First-principles data

When Zr2Ni (I4/mcm) is measured, the formation enthalpy is -93.5 kJ/mol (by direct synthesis calorimetry). At the r²SCAN+rVV10 level, C16 Zr₂Ni (I4/mcm, #140) (remark: doubtful: it includes the strain energy of another functional's geometry) shows a formation energy of -0.32 eV atom⁻¹.

According to rev-vdW-DF2, PdP6H12O4 (C2/m) has a V/N of 13.1 Å³/atom.

According to CHGNet 0.3.0 (machine-learned potential), PtNi₂Al₃ (Fmm2, #42) (-1.2% uniaxial deformation along [100]) has a V/N of 13.7 Å³/atom.

According to DFT-PBE, LaTaN₂O (Fmmm, #69) (-2% uniaxial deformation along [010]) has an average electron effective mass of 0.37 m_e.

According to HSE06@PBE, YInN2 (P4/nmm) (+0.8% uniaxial strain along [110]) has a calculated E_gap of 1.69 eV.

In the lab, LaB6 (Pm-3m) shows a volume of 10.26 Å³/atom (diffraction). According to PET-MAD-S 1.6 (machine-learned potential), LaB₆ (Pm3̄m, #221) has a V/N of 10.4 Å³/atom.

At the vdW-DF-cx level, NaLiTaNbO₆ (R3, #146) (+1.5% (0001) biaxial strain) shows a harmonic average of the effective mass of holes over crystal directions of 2.676 m_e, a total energy per atom referenced to zero strain of 3.567 meV atom⁻¹ and a mean in-plane stress (negative in compression) of 3.249 GPa.

At the rev-vdW-DF2 level, GeSb₂S₂Te₂ (R3m, #160) (6 GPa) shows a unit-cell edge length a of 3.946 angstrom, a length of lattice vector c of 36.70 angstrom, a mass density of 6.395 g/cm^3, a mean nearest-neighbour distance of 2.754 angstrom, a shortest S–neighbor distance in the first coordination shell of 2.542 angstrom and a distance from S to its farthest first-shell neighbor of 2.661 angstrom.

At the DFT-PBEsol level, MgCd₂Se₃ (P2₁, #4) (-1% uniaxial deformation along [010]) (remark: doubtful: it relaxed to a cell whose proportions differ from the given one's by over 8%) shows a harmonic average of the effective mass of holes over crystal directions of 0.322 m_e, a total energy per atom referenced to zero strain of 0.343 meV atom⁻¹ and a uniaxial stress (tension positive) of -0.402 GPa.

At the DFT-PBEsol level, a sheet of NbReS4 shows a CBM depth below vacuum of 4.41 eV.

According to DFT-PBE, TaSbO₅ (I4mm, #107) (remark: doubtful) has a harmonic average of the effective mass of holes over crystal directions of 1.491 m_e.

Experiment gives SiC (F-43m) a formation enthalpy of -65.3 kJ/mol, or -0.338 eV/atom (cubic, beta, 298.15 K). At the DFT-PBEsol level, 3C-SiC (remark: doubtful: it includes the strain energy of another functional's geometry) shows a formation energy of -0.27 eV atom⁻¹.

According to DFT (r2SCAN), NaBiS2 (P4/mmm) (at 3 GPa) has a unit-cell edge length a of 3.997 angstrom, a length of lattice vector c of 5.460 angstrom, a mass density of 5.636 g/cm^3, a mean nearest-neighbour distance of 2.730 angstrom, a shortest Na–neighbor distance in the first coordination shell of 2.730 angstrom and a distance from Na to its farthest first-shell neighbor of 2.826 angstrom.

At the PBE+D3(BJ) level, Al₂AsPO₈ (P222, #16) (-1.6% (100) biaxial strain) shows a distance from P to its farthest first-shell neighbor of 1.571 angstrom and a strain along the (100) plane normal of 0.106 %.

According to DFT-PBE, L21 MnCo₂Ge (remark: without LO-TO splitting) has a maximum zone-center phonon frequency (no LO-TO splitting) of 264 cm⁻¹.

At the rigid-ion Morse (force field) level, ZrSiO₄ (F4̄3m, #216) shows a lowest zone-centre optic mode frequency (negative when imaginary) of 75.08 cm⁻¹.

At the DFT-PBEsol level, TiWO5 (Pmc21) (remark: doubtful: it includes the strain energy of another functional's geometry) shows a formation energy of -2.56 eV atom⁻¹.

At the DFT-PBE level, TiTaRu₂ (Fm3̄m, #225) shows a V/N of 15.3 Å³/atom.

At the revTPSS level, CrNbS₄ (P6̄m2, #187) (-0.5% (0001) biaxial strain) (remark: doubtful) shows a DOS near EF (about ±0.2 eV) of 0.455 states/eV per atom.

According to PET-MAD-S 1.6 (machine-learned potential), Cs₂PbO₃ (Cmc2₁, #36) (+2% uniaxial deformation along [001]) has a V/N of 22.9 Å³/atom.

According to DFT-PBEsol, Mg2PdZn (P4/mmm) (-2% uniaxial strain along [110]) has a ⟨ε⊥⟩ of 0.607 %.

According to PBE+U, MgEu₂CdP₃ (C2/m, #12) has a largest local spin magnetic moment μ_spin of 6.730 μ_B.

At the DFT-PBEsol level, vacancy-ordered double perovskite Cs₂PdI₆ (remark: doubtful: the result may have an error that comes from the set-up or the analysis) shows a B0 of 10 GPa.

Measurements on unstrained Mn3SnN (perovskite, Pm-3m) find a saturation moment per atom of 0.396 μB (ferromagnetic, per Mn atom). According to SCAN, Mn₃SnN (Pm3̄m, #221) (same cell size and shape as Mn₃GaN) has a magnetic moment per atom of 1.77 μB per atom.